Computed values

compound  symmetry  experiment  functional  remark  result
half-Heusler LiZnAs  F-43m  band gap 1.51 eV (300 K, optical absorption edge)  GW (G0W0 from r2SCAN)  -  calculated band gap 1.72 eV
Ba3Ho4O9 (barium holmium oxide)  R32  -  r²SCAN  4f levels left out  calculated band gap 3.83 eV
CaGeTe2  R-3m  -  r2SCAN+rVV10  -  hole mass in the heaviest direction 1.09 mₑ; holes' distance to the next band at their edge 0.59 eV; electrons' least distance to the next band, among the states near their edge 0.00 eV; holes' least distance to the next band, among the states near their edge 0.43 eV; complexity factor of the holes 1.4
ZrS3 (zirconium sulfide)  P2_1/m  optical gap 2.17 eV (monoclinic, single crystal, optical transmission)  HSE  -  calculated band gap 1.98 eV
NaLaSnSe4 (sodium lanthanum tin selenide)  P2_1  -  r²SCAN  -  density 4.50 g/cm³; cohesive energy 3.93 eV/atom
LiPd2Te (lithium palladium telluride)  Fm-3m  -  r²SCAN  -  density 8.78 g/cm³; energy above competing phases 88 meV/atom; cohesive energy 3.52 eV/atom; states at Fermi level 0.37 per eV per atom
Ni(CN)2  Fmm2  Ni(CN)2 (I41/amd): band gap 2.0 eV (powder, diffuse reflectance edge)  r²SCAN  -  calculated band gap 2.32 eV
LaN2 (lanthanum nitride)  C2/c  -  anisotropic Eliashberg theory in PBEsol  -  superconducting temperature by anisotropic Eliashberg theory 0.7 K
LaYCF  R3m  -  r²SCAN  -  volume 17.8 Å³ per atom
Ba2As3P4Br  P21/m  -  r2SCAN+rVV10  -  formation energy -0.89 eV per atom
Cd(HCO2)2  Imm2  -  r²SCAN  -  density 3.04 g/cm³; energy above competing phases 220 meV/atom; cohesive energy 4.56 eV/atom
Li3CoF5 (lithium cobalt fluoride)  P3  -  r2SCAN+U  -  formation energy -2.88 eV per atom
KBr2Cl  Pnma  -  r2SCAN+rVV10  -  highest vibration at the zone centre, without the longitudinal shift 266 cm⁻¹; strongest Raman line between 150 and 450 cm⁻¹ 246 cm⁻¹; scattering efficiency of the strongest Raman line between 150 and 450 cm⁻¹ 1454.2 10⁻⁹ per cm and steradian; scattering efficiency of all the Raman lines between 150 and 450 cm⁻¹, longitudinal ones aside 3473.4 10⁻⁹ per cm and steradian; share of the strongest Raman line between 150 and 450 cm⁻¹ in the spectrum's area 32 %
MgIr2Ga  Fm-3m  -  phonons alone in PBEsol, at 300 K  -  mean free path of electrons at 300 K 37.5 nm
PbBiO2I  I4mm  -  r2SCAN+rVV10  -  formation energy -1.25 eV per atom
LaB3O6  C2/c  refractive index 1.662 (monoclinic, single crystal, at 589 nm, least principal value)  r2SCAN, of the electrons alone, at long wavelengths  -  birefringence 0.102; refractive index 1.781
Bi2AuGeSe5  P2/m  -  r2SCAN+rVV10  -  density 7.43 g/cm³; energy above competing phases 86 meV/atom; cohesive energy 3.20 eV/atom
TiSb12O20  I23  -  r²SCAN  -  formation energy -1.50 eV per atom
orthorhombic PbZrO3  -  volume 14.27 Å³/atom (100 K, diffraction)  r²SCAN  -  volume 14.4 Å³ per atom
Ta2WRu  Fm-3m  -  r2SCAN, for the best-conducting or the mean polarisation  -  energy of the lowest plasmon for the best-conducting or the mean polarisation 15.90 eV
Hf(CN2)2  Pbcn  -  r²SCAN  -  electronic permittivity by r2SCAN 4.11
CaBeSi2 (calcium beryllium silicide)  Cmcm  -  vdW-DF-cx  -  formation energy -0.32 eV per atom
TiSe3  P21/m  -  r2SCAN+rVV10  -  volume 21.8 Å³ per atom
Pd4Be3Al  P4/mmm  -  r²SCAN  -  phonon-limited resistivity at 300 K along the best direction in r2SCAN 7.14 μΩ cm; ratio of the highest to the lowest resistivity by direction in r2SCAN 1.49; phonon-limited resistivity at 77 K by Ziman's formula in r2SCAN 1.26 μΩ cm; rise of the phonon-limited resistivity with temperature at 300 K 0.39 % per K; Drude lifetime of the electrons at 300 K in r2SCAN 13.2 fs; plasma energy in r2SCAN 6.36 eV
A15 Nb3Ge  -  volume 17.25 Å³/atom (diffraction)  r²SCAN  -  volume 17.0 Å³ per atom
Mg-In compound Mg3In  I4/mmm  -  r²SCAN  -  density 3.48 g/cm³; energy above competing phases 15 meV/atom; cohesive energy 1.98 eV/atom; states at Fermi level 0.37 per eV per atom
FeB-type YPt  -  -  GGA-PBEsol  -  resistivity at 300 K 20.9 μΩ cm
Ca-Mg-Pb compound CaMgPb2  Fm-3m  -  r2SCAN, from the optical spectrum  -  plasma energy of the free electrons 7.99 eV
Li2RhSi2 (lithium rhodium silicide)  I4/mmm  -  r²SCAN  -  net magnetic moment 0.00 μB per atom
ZnScGaO4 (zinc scandium gallium oxide)  R3m  -  HSE  -  calculated least direct gap 4.21 eV; density 5.13 g/cm³; energy above competing phases 33 meV/atom
ScTiN  R-3m  -  GGA-PBEsol  -  volume 13.7 Å³ per atom
Cs2Li2TiO4 (cesium lithium titanium oxide)  P-1  -  HSE06, of the electrons alone, at long wavelengths  -  birefringence 0.024; refractive index 1.727